Calculations on tetragonal GaZn2CuS4 (#111) with r2SCAN yield an atomic volume of 19.1 A^3/atom. Measurements on GaZn2CuS4 (I-42m) find a volume of 19.03 Å³/atom (299 K, diffraction). With r2SCAN, we obtain for trigonal KInSe2O6 (#147) a calculated VBM–CBM gap of 3.81 eV. With r2SCAN+rVV10, we obtain for potassium chloride an atomic volume of 30.3 A^3/atom. In the lab, it shows a volume of 30.94 Å³/atom (diffraction). Calculations on Zr2BBr2 (P-3m1) with rev-vdW-DF2 yield a formation energy from the elements of -1.22 eV/atom. Calculations on hexagonal potassium antimonide with r2SCAN+rVV10 with independent particles and r2SCAN+rVV10's gap, where absorption reaches 1 per μm (remark: by direct transitions alone, 0.11 eV above the indirect gap) yield a threshold energy hν for an absorption coefficient of 1 per micron of 0.90 eV. With vdW-DF3-opt2, we obtain for Zr4AsSBr4 (P-3m1) a density of 5.58 g/cm3, a signed distance to the hull of all other phases (positive above) of 72 meV atom⁻¹ and a density of states at the Fermi level of 0.30 per eV per atom. With HSE06, we obtain for tetragonal silver telluride (#129) (without spin polarization) a calculated VBM–CBM gap of 1.67 eV. Experiment gives Ag2Te (P21/c) a band gap of 0.06 eV. Calculations on hexagonal Ti2BeN3 (#186) with r2SCAN+rVV10 yield a width of the spectral range with hyperbolic behavior of 0.78 eV, a C* (CIE L*C*h) of 6, a L* colour parameter of 61, a CIELAB a* of -5, a yellowness (b*) of 2 and a lowest plasma energy ħω_p over all polarisations of 0.39 eV.